Crystal; Space group; Case; Method; Volume per atom [A^3/atom]; experiment
hexagonal niobium monotelluride; P6_3/mmc; (11-20) in-plane biaxial strain of +1%; r²SCAN; 23.8; -
RbKCu2C4; P-4m2; -; rSCAN; 23.5; -
rhombohedral Cr3S4; R-3; at 2 GPa; r²SCAN; 15.7; Cr3S4 (C2/m) at ambient pressure: volume 15.71 Å³/atom (diffraction)
monoclinic HfZrTiSe6; Cm; uniaxial strain ∥ [100]: -1%; r²SCAN+D3(BJ); 24.0; -
cubic Ni7Mg; Fm-3m; (001) in-plane biaxial strain of -0.5%; PBEsol; 10.9; -
Ta2NbGe2; P4/mbm; -; r²SCAN; 16.6; -
orthorhombic MnInSi; Pnma; -; HSE06; 14.5; -
tetragonal Sr2NiO3Cl; P4/nmm; -; r²SCAN; 15.3; -